At the PW91 level, the (11-20) surface of Pb3SSeTe in P3m1 (4.3 Å film) shows a valence band maximum below the vacuum level of 4.82 eV. At the PBEsol level, PbSrTe2(11-20) in R-3m, No. 166 (4.7 Å film) shows a valence band maximum below the vacuum level of 4.88 eV. At the revPBE level, the (001) surface plane of baddeleyite (ZrO2) (10.4 Å film) shows a valence band maximum below the vacuum level of 6.87 eV. According to HSE06, SnSi2Ge3(100) in I-4m2, No. 119 (8.1 Å film, hydrogen-capped) has a valence band maximum below the vacuum level of 4.75 eV. At the PBEsol level, ordered In0.5Ga0.5P(110) in Pmn21, No. 31 (3.6 Å film) shows a valence band maximum below the vacuum level of 4.75 eV. According to PBEsol, the (11-20) surface of NaInSe2 in R-3m (7.9 Å film) has a valence band maximum below the vacuum level of 5.46 eV. At the optB86b-vdW level, zinc-blende Si0.5Ge0.5(110) (15.9 Å film, hydrogen-capped) shows a valence band maximum below the vacuum level of 4.61 eV. At the RPBE level, HfSiC2(11-20) in R3m, No. 160 (9.9 Å film) shows a valence band maximum below the vacuum level of 3.59 eV. According to HSE06, a thin (001)-oriented layer of SiO2 (about 8 Å thick, with Ge for the outermost Si) has a valence band maximum below the vacuum level of 7.59 eV. At the LDA level, a (110) film of CsCl (about 8 Å thick, with Tl for the outermost Cs) shows a valence band maximum below the vacuum level of 6.32 eV. At the HSE06@PBE level, zinc-blende GaN(110) in F-43m, No. 216 (6.4 Å film) shows a valence band maximum below the vacuum level of 6.67 eV. Measurements on GaN (P63mc) find an ionisation energy of 7.5 eV (p-type; sum of electron affinity and band gap). At the PBE0@PBE level, a two-dimensional crystal of ordered W0.5Mo0.5S2 in Pmmn, No. 59 (1 layer) shows a valence band maximum below the vacuum level of 6.42 eV. At the PBE+D3(BJ) level, Al3AsSb2(010) in Imm2, No. 44 (12.7 Å film) shows a valence band maximum below the vacuum level of 4.89 eV. At the r²SCAN level, a two-dimensional crystal of alpha-GeSe (3 layers) shows a valence band maximum below the vacuum level of 4.73 eV. In experiments on GeSe (orthorhombic (GeS-type, Pnma)), the ionisation energy is 5.47 eV (photoemission). At the PBE level, Hf2SrBaO6(100) in I-42m, No. 121 (5.8 Å film) shows a valence band maximum below the vacuum level of 4.90 eV. At the PBE level, ordered GaP0.6As0.4(100) in I-4m2, No. 119 (7.9 Å film) shows a valence band maximum below the vacuum level of 5.14 eV. According to PBE, a two-dimensional crystal of BiSbSeTe2 (remark: doubtful) has a valence band maximum below the vacuum level of 5.10 eV. According to rVV10, a two-dimensional crystal of WZnO4 in C2/c, No. 15 (3 layers) has a valence band maximum below the vacuum level of 7.67 eV. At the HSE06 level, a two-dimensional crystal of ordered SnS0.5Se0.5 (remark: doubtful: the step to a band edge, which was taken from another method's bands, may not hold here) shows a valence band maximum below the vacuum level of 4.51 eV. At the PBE level, ordered Ge0.5Si0.5C(110) in I-42d, No. 122 (7.9 Å film, hydrogen-capped) shows a valence band maximum below the vacuum level of 4.84 eV. At the optB88-vdW level, the (001) surface of LaNbO4 in I41/a (8.6 Å film) shows a valence band maximum below the vacuum level of 6.83 eV. According to HSE06@PBE, the (100) surface of CdZn2Te3 in I-4m2 (11.0 Å film) has a valence band maximum below the vacuum level of 5.59 eV. At the PBE+D3(BJ) level, ordered In0.5Ga0.5Sb(11-20) in P3m1, No. 156 (4.5 Å film) shows a valence band maximum below the vacuum level of 4.90 eV. According to SCAN, w-AlN(10-10) (10.8 Å film) has a valence band maximum below the vacuum level of 5.88 eV. In the lab, AlN (P63mc) shows an ionisation energy of 9.5 eV (air-exposed epitaxial film, unchanged after sputter and anneal, synchrotron ARUPS). According to PBEsol+SOC, alpha-quartz GeO2(0001) (13.3 Å film) has a valence band maximum below the vacuum level of 8.35 eV. At the PBEsol level, the (10-10) surface of In3Al3SbP2As3 in P31m (18.6 Å film) shows a valence band maximum below the vacuum level of 4.94 eV. At the PW91 level, a Bi_Sb^× center in a sheet of Bi2Sb2SeTe5 (20-atom cell) shows a valence band maximum below the vacuum level of 5.19 eV. At the HSE03 level, the (110) surface of Si3C2Ge in C2221 (4.5 Å film) (remark: doubtful: the step to a band edge, which was taken from another method's bands, may not hold here) shows a valence band maximum below the vacuum level of 4.31 eV. At the rVV10 level, SiGe5C6(10-10) in P31m, No. 157 (14.3 Å film) shows a valence band maximum below the vacuum level of 4.59 eV. According to r²SCAN, a two-dimensional crystal of β-ZrNCl (2 layers) has a valence band maximum below the vacuum level of 6.87 eV. At the r²SCAN level, N-melilite La2Si3N4O3(100) (7.8 Å film) shows a valence band maximum below the vacuum level of 3.96 eV. At the r²SCAN level, a two-dimensional crystal of beta-GaSe in P63/mmc, No. 194 (1 layer) shows a valence band maximum below the vacuum level of 6.07 eV. As measured, GaSe (phase not stated) has an ionisation energy of 5.4 eV.